Computed values

crystal  space group  system  measured  method  remark  highest Γ-point phonon frequency [cm-1]
NbTa2SbO10  Pmm2  -  -  PBEsol  without LO-TO splitting  861
AlSi2S6  C222  -  -  MACE-MPA-0 (machine-learned potential)  doubtful: it relaxed to a cell whose proportions differ from the given one's by over 8%; without LO-TO splitting  518
RbAu3Se2  P-3m1  +3.6% biaxial strain in the (0001) plane, other dimensions held  -  PBEsol  without LO-TO splitting  242
potassium niobate (KNbO3)  Pm-3m  -2% biaxial strain parallel to (001)  unstrained KNbO3 (cubic, Pm-3m): highest zone-centre phonon = 815 cm⁻¹ (1180 K, LO3 mode, IR reflectance)  PBEsol  without LO-TO splitting  551
GaInSe2  R3m  -  -  PBE+D3  without LO-TO splitting  262
InGaPAs  R3m  +1.5% biaxial strain in the (0001) plane, other dimensions held  -  GFN1-xTB (tight binding)  without LO-TO splitting  308
hafnium ditelluride (HfTe2)  P-3m1  -  -  PBE+D3(BJ)  without LO-TO splitting  184
AlGa2As3  Imm2  +0.8% biaxial strain parallel to (001)  -  PET-OMat-S (machine-learned potential)  without LO-TO splitting  341
wurtzite indium nitride  P6_3mc  -3% biaxial strain parallel to (10-10)  InN (F-43m): highest zone-centre phonon = 457 cm⁻¹ (film, Raman scattering)  LDA  without LO-TO splitting  598
Al3PAsSb  P3m1  -  -  PET-OMAD-S (machine-learned potential)  without LO-TO splitting  415
indium monoselenide (InSe)  -  freestanding sheet  -  r2SCAN  without LO-TO splitting  227
GaLuO3  P6_3/mmc  +0.5% biaxial strain parallel to (0001)  -  PBEsol  without LO-TO splitting  705
niobium arsenide (NbAs)  I4_1md  -  highest zone-centre phonon = 268.2 cm⁻¹ (non-centrosymmetric body-centred tetragonal (NbAs type), single crystal, 300 K, polarized micro-Raman)  r2SCAN  without LO-TO splitting  268
CoZrSb  F-43m  same cell size and shape as ZrCoBi  -  LDA  without LO-TO splitting  219
Zn5MgO6  Cm  -  -  rigid-ion Morse (force field)  without LO-TO splitting  678
InGaNSb  Pmm2  -  -  PBEsol  doubtful: the pseudopotential, basis or grid may have caused an error; without LO-TO splitting  529